DFT (r2SCAN) predicts that Cl$_6$CsInKLi [P3m1] has an electron effective mass m* of 0.70 m₀.
DFT (r2SCAN) predicts that La$_4$O$_4$Se$_3$ [Amm2] (-1.6% (010) biaxial strain) has a computed energy gap of 1.5 eV. In the lab, unstrained La4O4Se3 (Amm2) shows a band gap of 1.89 eV (diffuse reflectance).
DFT (r2SCAN) gives Na$_4$Ni$_3$Pd$_3$ [Cm] a magnetization M of 0.3 μB per atom.
DFT (r2SCAN) gives AsCdPSn [I2$_1$2$_1$2$_1$] (+2% biaxial strain parallel to (100), zero out-of-plane strain) a computed E$_g$ (direct) of 0.184 eV.
r2SCAN+SOC predicts that NaGaIn2F6 [R-3m] has a volume of 15 Å^3/atom.
DFT-PBEsol predicts that CHf$_2$N$_3$Ta$_2$ [P4mm] has a volume of 11 Å^3/atom.
DFT-PBEsol gives CoIrV [P6$_3$/mmc] (-0.75% (0001) biaxial strain) a volume of 12 Å^3/atom.
DFT (r2SCAN) gives half-Heusler GePtTi (uniaxial strain ∥ [110]: -0.75%) a lowest Γ-point phonon frequency excluding acoustic modes (imaginary reported as negative) of 197.1 cm⁻¹, a mean high-frequency relative permittivity of 17.42 and a static refractive index n(0) averaged over directions of 4.173.